As measured, SbSiTe3 (R-3) has a band gap of 0.6 eV (powder, optical absorption edge). rhombohedral SbSiTe3 [#148] was studied in HSE, where its calculated smallest valence-to-conduction band separation at the same k-point equals 0.92 eV, its bandgap calculated with spin–orbit coupling (SOC) equals 0.66 eV and its calculated smallest same-k valence-to-conduction gap with SOC equals 0.66 eV. Within r²SCAN+U, rhombohedral ferrous sulphite [#148] is found to have a ⟨μ_spin(Fe)⟩ including induced moments of 4 μB. monoclinic K2LaPmTe4 [#10] was studied in HSE (remark: 4f levels left out), where its calculated smallest valence-to-conduction band separation at the same k-point equals 2.03 eV, its bandgap calculated with spin–orbit coupling (SOC) equals 1.75 eV and its calculated smallest same-k valence-to-conduction gap with SOC equals 1.76 eV. Within r²SCAN, tetragonal S4SnZn2 [#121] is found to have an electron eff. mass (ab plane) of 0.29 m_0 and an electron mass parallel to the c-axis of 0.35 m_0. Within r²SCAN, MgPd3Al6 [P21/m] is found to have an ε1 at 633 nm of -1.8 and an imaginary part of the dielectric constant at a wavelength of 633 nm of 23. Ca4Ce3NpN8 [R-3m] was studied in r²SCAN, where its magnetization M equals 0.0 μB per atom. Within r²SCAN+rVV10, orthorhombic BaLu2Se4 [#62] is found to have a ΔEf of -2.2 eV/atom. trigonal AsCdF6K [#149] was studied in r²SCAN, where its V/N equals 18 Å³/atom. epsilon-copper(I) antimonide was studied in r²SCAN, where its ε1 at 633 nm equals -4.9 and its imaginary part of the dielectric constant at a wavelength of 633 nm equals 30. Within r²SCAN, orthorhombic Ca2N2NiRh [#47] is found to have an interband ε2 at 3 eV of 5.7 and an interband ε2 at 5 eV of 3.1. Within r²SCAN+rVV10, triclinic Cl8H2KTa [#2] is found to have a hole DOS effective mass of 18 m_0, a NV (300 K) of 2e+21 cm^-3 and a VB1–VB2 splitting of 0.00 eV. hexagonal Ge3MnY [#194] was studied in r²SCAN, where its ε1 at 633 nm equals 4.8 and its imaginary part of the dielectric constant at a wavelength of 633 nm equals 25. Within r²SCAN, orthorhombic FeN3Np2 [#71] is found to have a density of states at the Fermi energy including spin-orbit interaction of 0.71 per eV per atom. Within r²SCAN shifted to the HSE06 gap + SOC, Cd3ZnTe4 [P-43m] is found to have a coefficient of direct absorption for 589 nm light of 3.5 per μm and an ideal solar cell efficiency η (thickness L = 0.5 μm, direct absorption) of 29.4 %. Within r²SCAN, orthorhombic B4TaTi [#71] is found to have a width of the photon-energy range with hyperbolic dispersion of 0.00 eV and a mean imaginary dielectric constant ε₂ due to interband transitions at wavelengths of 800 to 2500 nm of 24. triclinic C13H8ClNO3 [#2] was studied in r²SCAN+rVV10, where its CBM effective mass equals 12.00 m_0. Within r²SCAN, monoclinic In5Pt2Y4 [#10] is found to have a closest Pt–Pt contact distance of 2.86 angstrom, an Y–Pt nearest-neighbor distance of 2.86 angstrom, a Pt–In nearest-neighbor distance of 2.89 angstrom and a closest In–In contact distance of 2.98 angstrom. Within r²SCAN, tetragonal B2N3Ni2Zr3 [#139] is found to have an average Bader volume per Ni atom of 10.3 Å3, an average Bader volume per Zr atom of 11.6 Å3, an average Bader volume per B atom of 6.3 Å3 and an average Bader volume per N atom of 12.8 Å3. tetragonal ordered In2.5Ga0.5F4 [#82] was studied in r²SCAN shifted to the HSE06 gap, where its long-wavelength index of refraction equals 2.11, its electronic dielectric constant equals 4.44, its real part of the complex refractive index at 589 nm equals 2.30, its long-wavelength birefringence equals 0.006, its birefringence Δn at 589 nm equals 0.013 and its Abbe value equals 6.9. tetragonal CFeMn2Ta [#123] was studied in r²SCAN, where its modulus of rigidity (G) equals 142 GPa, its E equals 351 GPa, its Poisson's coefficient ν equals 0.23, its density equals 10.6 g/cc, its inverse volume compressibility equals 218 GPa and its universal anisotropy index A^U equals 0.13. Within r²SCAN, rhombohedral GeK2O12Te3 [#166] is found to have an electron eff. mass (ab plane) of 0.32 m_0 and an electron mass parallel to the c-axis of 0.28 m_0. rhombohedral Cs4Np3S8V [#166] was studied in r²SCAN+rVV10, where its magnetization equals 0.36 T and its P(EF) equals 100 %. Within r²SCAN+rVV10, monoclinic MgBr2·6H2O [#12] is found to have a mean net atomic charge of Mg from Bader analysis of 1.79 e, a mean net atomic charge of O from Bader analysis of -1.28 e, a mean net atomic charge of H from Bader analysis of 0.61 e and a mean net atomic charge of Br from Bader analysis of -0.72 e. orthorhombic CoNiSi [#62] was studied in r²SCAN, where its electronic DOS at the Fermi energy equals 0.43 per eV per atom.